Within r2SCAN+U+rVV10, 1T-FeI₂ is found to have an E_f of -0.43 eV/atom. When it is measured, the formation enthalpy is -104.6 kJ/mol (C6, 298 K).

pyrite-type OsSe₂ was studied in OFR2, where its E_f equals -0.26 eV/atom. Measurements on it find a formation enthalpy of -136 kJ/mol (powder, 298 K, torsion effusion decomposition pressures).

chalcopyrite FeAgSe₂ (I4̄2d) was studied in revPBE+D3, where its E_f equals -0.16 eV/atom.

Within LDA, tetragonal Ag₅CsTe₃ (P4₂/mnm) is found to have a calculated band gap of 0.00 eV.

Within PBEsol, orthoferrite FeTmO₃ is found to have an εs of 58.5.

ferberite (WFeO₄) was studied in r2SCAN+D4, where its E_f equals -2.09 eV/atom. When it is measured, the formation enthalpy is -1155 kJ/mol (298 K).

Within revPBE+D3, SnCs₂I₆ double perovskite (remark: without LO-TO splitting) is found to have a maximum zone-center phonon frequency (no LO-TO splitting) of 155 1/cm.

monoclinic H₃PO₄ (P2₁/c) was studied in RPBE (remark: it relaxed far from the starting structure), where its a-axis lattice constant equals 6.112 Å, its unit cell dimension b equals 5.004 Å, its length of lattice vector c equals 13.676 Å and its unit-cell angle β equals 95.71 °.

orthorhombic CoLuC₂ (Amm2) was studied in B3LYP, where its characteristic Debye temperature Θ equals 469 K. When it is measured, the Debye temperature is 444 K (orthorhombic CeNiC2-type, calorimetric, low temperature specific heat).

tetragonal Ta₂CoO₆ (P4₂/mnm) was studied in RPBE, where its a-axis lattice constant equals 4.847 Å and its length of lattice vector c equals 9.191 Å. In the lab, it shows a = 4.736, c = 9.173 Å (powder X-ray diffraction at room temperature).

delta-Y₂S₃ (P2₁/m) was studied in optB86b-vdW, where its calculated band gap equals 1.44 eV. Experimentally, it has a band gap of 2.58 eV (monoclinic).

Within G0W0@r2SCAN, plus r2SCAN's shift by spin-orbit coupling, monoclinic SnCs₂P₂Se₆ (P2₁/c) (based on the r²SCAN-rVV10 crystal structure) is found to have a calculated band gap of 3.28 eV. As measured, SnCs2P2Se6 (P21/c) has a band gap of 2.06 eV (monoclinic).

Within optB88-vdW, cubic CdO (Fm3̄m) is found to have a zone-centre transverse optical phonon frequency of 247 1/cm. Experimentally, it has a zone-centre TO phonon of 270 cm⁻¹ (cubic).

orthorhombic FeYbO₃ was studied in revPBE+D3, where its volume per atom equals 10.6 Å³ per atom. Experimentally, it has a volume of 11.01 Å³/atom (diffraction).

Within LDA, Be3Al2Si6O18 (P6/mcc) is found to have a single-crystal elastic constant C33 of 285 GPa, a single-crystal elastic constant C44 of 62.0 GPa and a single-crystal elastic constant C66 of 84.9 GPa. Experimentally, Be3Al2Si6O18 (P6/mcc) has a C33 of 257 GPa (beryl), a C44 of 65 GPa (beryl, single crystal, 298 K) and a C66 of 97.25 GPa (beryl).

antifluorite Li₂Te (Fm3̄m) was studied in vdW-DF2, where its E_f equals -1.15 eV/atom. As measured, it has a formation enthalpy of -85 kcal/mol (298 K).